As4GaIn4Sb (space group I-4m2, No. 119) by HSE06 → theoretical lowest direct bandgap 0.201 eV
CdS2Zn, (110)-oriented film, thickness ≈ 10 Å, indexed as {21-30} in the underlying hexagonal cell, Te substituted for the outermost S by AM05 → theoretical lowest direct bandgap 1.434 eV
Br2Cl4Rb2Zr (space group I4/m, No. 87), (101) facet, 11.9-Å-thick slab by r2SCAN → theoretical lowest direct bandgap 3.658 eV [observed: bulk Br2Cl4Rb2Zr (alloy, Fm-3m): optical gap = 3.78 eV (optical band gap)]
trigonal bismuth(III) fluoride by HISS → theoretical lowest direct bandgap 7.586 eV
Sn2Se3 (space group Pnma), (010) surface, 6.0 Å film by r2SCAN (remark: doubtful: the cells may differ in a second way, such as a distortion that only some of them made, so their differences needn't come from the stated change) → theoretical lowest direct bandgap 1.584 eV
CsHgNaTe2 (space group I-4m2, No. 119) by HSE06 → theoretical lowest direct bandgap 1.143 eV, hole effective mass (harmonic mean over directions) 0.335 mₑ
CdZn4S2Te3 (space group R3m) by MS1 → theoretical lowest direct bandgap 0.748 eV
AsBr6KLi2 (space group R-3, No. 148), (11-20) facet, 6.7-Å-thick slab by PBEsol → theoretical lowest direct bandgap 2.819 eV
CsAcS2 (space group R-3m), (11-20) surface, 4.4 Å film by HSEsol → theoretical lowest direct bandgap 3.438 eV
cubic palladium diselenide, (001) facet, 6.2-Å-thick slab by r2SCAN (remark: doubtful: the gap is so narrow that the bands may be crossed or inverted) → theoretical lowest direct bandgap 0.733 eV
VPO5 (oxovanadium(V) phosphate) (space group P4/nmm, No. 129), freestanding sheet, 1-layer by HSE06+D3 → theoretical lowest direct bandgap 3.613 eV, hole effective mass (harmonic mean over directions) 1.646 mₑ
Sc3InN4 (space group Pmmn), (010) surface, 11.3 Å film by HSE12 → theoretical lowest direct bandgap 2.352 eV
B2NP (space group Pmc21, No. 26), (110) facet, 5.0-Å-thick slab by HSE06 → theoretical lowest direct bandgap 3.221 eV
CdCu2In2Se5 (space group Cm, No. 8), (010) facet, 8.3-Å-thick slab by WC → theoretical lowest direct bandgap 0.585 eV
In5AlAs6 (space group P31m) by r2SCAN → theoretical lowest direct bandgap 0.496 eV
BeCdSe2 (space group Pmn21, No. 31) by HISS → theoretical lowest direct bandgap 2.834 eV
Br2NbS2 (space group C2/m, No. 12), freestanding sheet, 3L by HSE06+D3 → theoretical lowest direct bandgap 2.543 eV
GePtS (space group Pca21, No. 29), (100) facet, 11.7-Å-thick slab by r2SCAN (remark: doubtful: the gap is so narrow that the bands may be crossed or inverted) → theoretical lowest direct bandgap 0.438 eV
AsIn5PSb3 (space group Imm2, No. 44), (010) facet, 8.9-Å-thick slab by r2SCAN → theoretical lowest direct bandgap 0.830 eV
P2WO8 (space group P-3m1), sheet, 2 layers by HSE06 → theoretical lowest direct bandgap 2.897 eV
HgS3Zn2 (space group P3m1, No. 156), (11-20) facet, 5.8-Å-thick slab by HSE06 → theoretical lowest direct bandgap 2.755 eV
Ga2AlPAs2 (space group Imm2), (010) surface, 17.8 Å film by HSE06 → theoretical lowest direct bandgap 2.184 eV
BeSe2Zn (space group Pmn21, No. 31), (110) facet, 10.2-Å-thick slab by LDA → theoretical lowest direct bandgap 1.573 eV
Al4As2GaSb3 (space group Cm, No. 8) by HSE06 → theoretical lowest direct bandgap 1.363 eV